Calculated properties

| crystal | symmetry | system | method | remark | top zone-centre optical mode [cm-1] | observed |
|---|---|---|---|---|---|---|
| rhombohedral ordered Mg<sub>0.25</sub>Hg<sub>0.75</sub>Se<sub>0.25</sub>Te<sub>0.75</sub> | R3m | biaxial ε<sub>∥</sub> = +0.8%, (0001) plane | DFT-PBEsol | without LO-TO splitting | 252 | - |
| rhombohedral CaBr<sub>2</sub> | R-3m | - | rev-vdW-DF2 | without LO-TO splitting | 215 | - |
| 1T-HfS<sub>2</sub> | P-3m1 | - | r2SCAN+D3(BJ) | without LO-TO splitting | 339 | highest zone-centre phonon = 338 cm⁻¹ (Raman at room temperature) |
| trigonal PdO<sub>2</sub> | P-3m1 | - | r2SCAN+D3(BJ) | without LO-TO splitting | 590 | - |
| tetragonal NbZn<sub>2</sub> | I4/mmm | - | HSE03 | without LO-TO splitting | 210 | - |
| orthorhombic AuPd | Pmmn | - | DFT (r2SCAN) | without LO-TO splitting | 184 | - |
| Ga2Al2BP5 | R3m | - | DFT (r2SCAN) | without LO-TO splitting | 710 | - |
| trigonal Sr<sub>2</sub>CN<sub>2</sub>F<sub>2</sub> | P-3m1 | -1% [1-100] uniaxial strain | hybrid DFT (HSE06) | without LO-TO splitting | 2155 | - |
| cubic TaMo<sub>3</sub> | Fm-3m | - | DFT (r2SCAN) | without LO-TO splitting | 237 | - |
| Hf2IrCo3 | R-3m | - | hybrid DFT (HSE06) | doubtful: the cells may be in different spin or electronic states, so their differences needn't come from the stated change; without LO-TO splitting | 349 | - |
| monoclinic Nb<sub>2</sub>Cu | P2<sub>1</sub>/m | - | PET-MAD-S 1.6 (machine-learned potential) | without LO-TO splitting | 227 | - |
| tetragonal InAl<sub>4</sub>N<sub>2</sub>As<sub>3</sub> | I-4m2 | - | hybrid DFT (HSE06) | without LO-TO splitting | 555 | - |
| CuPt-type In<sub>0.5</sub>Al<sub>0.5</sub>P | - | biaxial ε<sub>∥</sub> = -3%, (0001) plane | PET-OMat-S+D3(BJ) (machine-learned potential) | without LO-TO splitting | 437 | - |
| cubic MnPd<sub>7</sub> | Fm-3m | - | hybrid DFT (HSE06) | not the ground state; without LO-TO splitting | 229 | - |
| rhombohedral Cd<sub>3</sub>GeI<sub>8</sub> | R-3m | biaxial ε<sub>∥</sub> = -0.5%, (0001) plane | r2SCAN+rVV10 | without LO-TO splitting | 154 | - |
| ScN | P-6m2 | - | hybrid DFT (HSE06) | without LO-TO splitting | 337 | ScN (Fm-3m): highest zone-centre phonon = 340.7 cm⁻¹ (film, spectroscopic ellipsometry) |
| cubic Mg<sub>2</sub>Sc | Fd-3m | - | SevenNet-l3i5 (machine-learned potential) | without LO-TO splitting | 369 | - |
| monoclinic NiPtAg<sub>2</sub>O<sub>4</sub> | P2/m | +1.5% [010] uniaxial strain | hybrid DFT (HSE06) | without LO-TO splitting | 732 | - |
| Cu2Ga2STe3 | C2 | +3.6% shear strain between [100] and [010] | hybrid DFT (HSE06) | without LO-TO splitting | 315 | - |
| tetragonal CaPtAu<sub>2</sub> | P4/mmm | - | rev-vdW-DF2 | without LO-TO splitting | 244 | - |
| NaLiIn2Se4 | I-4 | - | DFT-PBEsol | without LO-TO splitting | 291 | - |
| trigonal Fe<sub>7</sub>Al<sub>2</sub> | P-3m1 | under an applied pressure of 6 GPa | DFT (r2SCAN) | without LO-TO splitting | 372 | - |
| MoP | P-6m2 | +1.2% shear strain between [11-20] and [0001] | optB88-vdW | without LO-TO splitting | 398 | unstrained MoP (P-6m2): highest zone-centre phonon = 409 cm⁻¹ (single crystal, Raman at room temperature) |
| cubic Pt<sub>3</sub>Rh | Pm-3m | under an applied pressure of 6 GPa | DFT (LDA) | without LO-TO splitting | 229 | - |